Simulation summary

[r2SCAN] AgGa (#187) (remark: doubtful): mean density of states in a window of roughly ±0.2 eV centred on E_F = 0.238 states/eV per atom
[PBEsol on HSE06 bands + SOC] wurtzite indium(III) nitride (#186): basal-plane hole mobility at 300 K = 55.61 cm²/(V s), hole mobility μ_h along [001] at 300 K = 41.76 cm²/(V s), mean mobility of holes parallel to the strained plane at 300 K = 55.61 cm²/(V s), 300 K hole mobility in the direction normal to the strained plane = 41.76 cm²/(V s); vs measured: hole mobility 30 cm²/(V s) (wurtzite, 300 K)
[PBEsol] Ni3Si (Pm-3m), +1.6% uniaxial strain along [111]: mean atomic volume = 10.5 Å³ per atom
[PET-OMAD-S (machine-learned potential)] C4Hf3Nb (#221): B_0 = 248 GPa
[LDA] PbTiO3 (P4mm), at 12 GPa (remark: doubtful): CBM effective mass = 0.64 m_e
[GW (G0W0@PBE)] rutile stannic oxide (#136), -1.5% biaxial strain in the (001) plane: calculated bandgap = 2.62 eV; vs measured: unstrained SnO2 (P42/mnm): band gap 3.5 eV (approximate)
[LDA] KMgSb (P4/nmm): mean atomic volume = 29.6 Å³ per atom; vs measured: volume 31.65 Å³/atom (diffraction)
[PBEsol] NaLi3F4 (Pm-3m): v_t (polycrystal) = 4.118 km/s, Debye temperature derived from elastic moduli = 642.9 K
[PBEsol] In2GaN3 (P-3m1), +3% biaxial strain in the (0001) plane: out-of-plane strain ε_⊥ for the (0001) orientation = -1.476 %
[LDA] RhZn (#221): calculated bandgap = 0.00 eV
[PET-OMAD-S (machine-learned potential)] AuCu3-type Ga3Sc: mean atomic volume = 16.5 Å³ per atom; vs measured: volume 17.17 Å³/atom (diffraction)
[r2SCAN] C2VZr (#160): volumetric mass density = 4.995 g/cm3, average nearest-neighbor distance = 1.988 angstrom, lattice parameter a = 3.398 angstrom, c lattice constant = 16.57 angstrom, mean distance between the vanadium site and the 4 closest atoms = 1.990 angstrom
[HSE03] RuSe2 (Pa-3): calculated E_g (direct) = 1.033 eV
[r2SCAN] Ga2N4ScY (#99): ΔH_f = -1.07 eV/atom
[MACE-MPA-0 (machine-learned potential)] CN2Nb2V (#187): B_0 = 286 GPa
[SevenNet-l3i5 (machine-learned potential)] zinc-blende ZnSe (F-43m): mean atomic volume = 23.6 Å³ per atom; vs measured: volume 22.55 Å³/atom (diffraction)